{"formula": "ZnSnS2", "sg": "P4/mmm", "xc": "PET-OMAD-S (machine-learned potential)", "V/N [A^3/atom]": 18.2}
{"formula": "La2Pd2Pb", "sg": "P4/mbm", "xc": "PET-MAD-S 1.6 (machine-learned potential)", "V/N [A^3/atom]": 25.7, "expt.": "volume 24.87 Å³/atom (diffraction)"}
{"formula": "ordered NbAs0.25P0.75", "sg": "C2", "case": "+2% biaxial strain parallel to (010)", "xc": "PET-MAD-S 1.6 (machine-learned potential)", "V/N [A^3/atom]": 16.7}
{"formula": "ordered In0.75Ga0.25Sb", "sg": "P3m1", "xc": "PET-OMAD-S (machine-learned potential)", "V/N [A^3/atom]": 33.1}
{"formula": "MoZrN2", "sg": "P-6m2", "case": "-2% biaxial strain parallel to (10-10)", "xc": "PBEsol", "V/N [A^3/atom]": 10.5}
{"formula": "Al2Se3", "sg": "P-3m1", "case": "+2.4% uniaxial strain along [1-100]", "xc": "PBE+D3(BJ)", "V/N [A^3/atom]": 21.6, "expt.": "unstrained Al2Se3 (Cc): volume 24.63 Å³/atom (diffraction)"}
{"formula": "Co3Zn2", "sg": "R-3m", "case": "no spin", "xc": "PBE", "V/N [A^3/atom]": 11.6}
{"formula": "Ge3SiO8", "sg": "R-3", "case": "+2.4% biaxial strain in the (0001) plane", "xc": "PBEsol", "V/N [A^3/atom]": 8.6}
{"formula": "RuSrO3", "sg": "Cmcm", "xc": "SevenNet-l3i5 (machine-learned potential)", "V/N [A^3/atom]": 12.5, "expt.": "RuSrO3 (Pnma): volume 12.08 Å³/atom (diffraction)"}
{"formula": "GeSi5", "sg": "I-4m2", "case": "-0.75% biaxial strain parallel to (001)", "xc": "Tersoff (force field)", "V/N [A^3/atom]": 20.3}
{"formula": "MoW2S6", "sg": "P3m1", "xc": "LDA", "V/N [A^3/atom]": 17.0}
{"formula": "HfWCN", "sg": "P4/mmm", "xc": "optB88-vdW", "V/N [A^3/atom]": 11.1}
{"formula": "Cu2NiCo3", "sg": "Cm", "case": "under uniaxial strain of -2% in the [010] direction", "xc": "PBE", "V/N [A^3/atom]": 11.2}
{"formula": "ordered Mg0.2Hg0.8Se0.4Te0.6", "sg": "I-4m2", "xc": "RPBE", "V/N [A^3/atom]": 34.7}
{"formula": "CdNiCs6O2", "sg": "P-6m2", "case": "-1.5% biaxial strain parallel to (10-10)", "xc": "PBE", "V/N [A^3/atom]": 43.7}
{"formula": "TiNbN2", "sg": "P4/mmm", "case": "-1.6% uniaxial strain along [001]", "xc": "PBE", "V/N [A^3/atom]": 10.2}
{"formula": "ReO3-type WO3", "case": "under uniaxial strain of +1% in the [001] direction", "xc": "rev-vdW-DF2", "V/N [A^3/atom]": 13.8, "expt.": "unstrained WO3 (P21/c): volume 13.22 Å³/atom (diffraction)"}
{"formula": "InScYN3", "sg": "I4mm", "xc": "PET-OMAD-S (machine-learned potential)", "V/N [A^3/atom]": 12.7}
{"formula": "PbSn3Ga4", "sg": "I-42m", "case": "under 0.5 GPa pressure", "xc": "PBEsol", "V/N [A^3/atom]": 23.0}
{"formula": "hcp Li", "sg": "P63/mmc", "xc": "RPBE", "V/N [A^3/atom]": 20.6, "expt.": "volume 21.34 Å³/atom (78 K, diffraction)"}
{"formula": "m-ZrO2", "case": "+2% biaxial strain parallel to (001)", "xc": "rigid-ion Morse (force field)", "V/N [A^3/atom]": 12.1, "expt.": "unstrained ZrO2 (P21/c): volume 11.88 Å³/atom (diffraction)"}
{"formula": "cubic Laves phase Al2Y", "xc": "PBE", "V/N [A^3/atom]": 20.4}
{"formula": "ordered AlP0.5As0.5", "sg": "R3m", "xc": "PET-MAD-S 1.6 (machine-learned potential)", "V/N [A^3/atom]": 21.7}
{"formula": "AlYSi2O7", "sg": "C2", "xc": "SevenNet-l3i5 (machine-learned potential)", "V/N [A^3/atom]": 11.3}